Simulation summary

1. Ta2TeSe3 in Pm: r2SCAN+rVV10 D$_{calc}$ 8.50 g/cm^3, signed distance to the hull of all other phases (positive above) 15 meV/atom, energy of cohesion 5.34 eV/atom, total DOS at the Fermi energy 0.53 per eV per atom
2. MnKH$_{3}$ in P6$_{3}$/mmc: r2SCAN+rVV10 theoretical bandgap 1.9 eV
3. La2Pt2SiAs in P-3m1: r²SCAN theoretical bandgap 0.0 eV
4. AuPbAgTeSe in Cmc2$_{1}$: r2SCAN+rVV10 magnetic moment per atom 0.0 μB/atom
5. TaNaO$_{2}$ in R3m: r²SCAN magnetic moment per atom 0.0 μB/atom
6. Ag$_{2}$TeS$_{3}$ in Cc: HSE06 theoretical bandgap 2.0 eV
7. MoWTa$_{3}$C$_{4}$ in R3m: r²SCAN magnetic moment per atom 0.0 μB/atom
8. MnNiS$_{2}$ in Pmc2$_{1}$: HSE06 theoretical bandgap 0.2 eV
9. RuAlBa$_{2}$O$_{6}$ in R$\bar{3}$m: r²SCAN magnetic moment per atom 0.0 μB/atom
10. Ru$_{2}$MgSb in Fm$\bar{3}$m: derived from the RPA on formation and cohesion (on PBEsol's orbitals) RPA formation energy per Mg atom -0.98 eV
11. Cs$_{2}$O in Pbcn: r2SCAN+rVV10 magnetic moment per atom 0.0 μB/atom
12. Nb$_{3}$CeO$_{9}$ in Pmmm: r²SCAN atomic volume 14 Å^3/atom
13. PbLi$_{3}$KO$_{4}$ in I4/m: r²SCAN atomic volume 13 Å^3/atom [measured: PbLi3KO4 (P-1): volume = 12.34 Å³/atom (diffraction)]
14. Cu$_{3}$NaS$_{3}$ in P$\bar{6}$m2, nonmagnetic calculation: r²SCAN atomic volume 17 Å^3/atom
15. Rh$_{6}$BaB$_{4}$ in P6/mmm: r²SCAN ΔH$_{f}$ -0.4 eV/atom
16. Hf$_{3}$Na$_{2}$BS$_{4}$ in R$\bar{3}$m: r²SCAN theoretical bandgap 0.0 eV
17. LuK$_{3}$F$_{6}$ in Fm$\bar{3}$m: r²SCAN atomic volume 19 Å^3/atom
18. Ga$_{2}$RhCo$_{3}$V$_{2}$ in P4$_{2}$/mcm: PBE largest site-resolved magnetic moment 1.05 Bohr magnetons, μ_0M_s 0.47 T, absolute value of the spin polarization at E$_{F}$ 97 %, ferromagnetic stabilization energy relative to the lowest competing magnetic order 53 meV per magnetic atom
19. Ba2PdO3 in Immm: r2SCANh theoretical minimum direct band gap 1.75 eV, D$_{calc}$ 6.83 g/cm^3
20. Be$_{2}$Fe$_{5}$P in I4/mcm, double counting: fixed, kelvin: 1200: PBEsol+DMFT at 1200 K with a fixed double counting, paramagnetic PM-state E$_{gap}$ (DMFT) 0.0 eV, DMFT mass enhancement 2.3, Sommerfeld coefficient γ per formula unit from DMFT 101.2 mJ/(mol K²), largest long-time local moment (z component, paramagnetic DMFT) 1.5 Bohr magnetons, highest DMFT-calculated instantaneous local moment along the quantization axis 2.09 Bohr magnetons
21. Ga$_{3}$AuEu in I4mm: r²SCAN ΔH$_{f}$ -0.6 eV/atom
22. CdP2 in Pna21: r2SCAN+rVV10 atomic volume 23 Å^3/atom [measured: volume = 23.07 Å³/atom (diffraction)]
23. AuCu3-type Pt$_{3}$Tm: r²SCAN (remark: 4f moments left out) magnetic moment per atom 0.0 μB/atom
24. TcO(SO4) in C2/c: r²SCAN largest site-resolved magnetic moment 1.29 Bohr magnetons, μ_0M_s 0.00 T, ferromagnetic stabilization energy relative to the lowest competing magnetic order -234 meV per magnetic atom
25. MoCrMgO$_{4}$ in Imma: r2SCAN+U D$_{calc}$ 4.99 g/cm^3, signed distance to the hull of all other phases (positive above) 12 meV/atom
26. MnBi4 in Cmmm: r²SCAN ΔH$_{f}$ 0.1 eV/atom
27. Nb5Sb4 in I4/m: PBE theoretical bandgap 0.0 eV [measured: band gap = 0 eV (a metal, no gap)]
28. RbCuFeF7 in P21: r2SCAN+U magnetic moment per atom 0.3 μB/atom
29. PtYGe in P$\bar{6}$m2: r²SCAN ΔH$_{f}$ -1.2 eV/atom
30. RbCdP in I41md: HSEsol magnetic moment per atom 0.0 μB/atom
31. NbLu$_{2}$LiO$_{6}$ in R3: HSE06 ΔH$_{f}$ -3.1 eV/atom
32. LuCu5S4 in P2/m, no spin: PBE atomic volume 17 Å^3/atom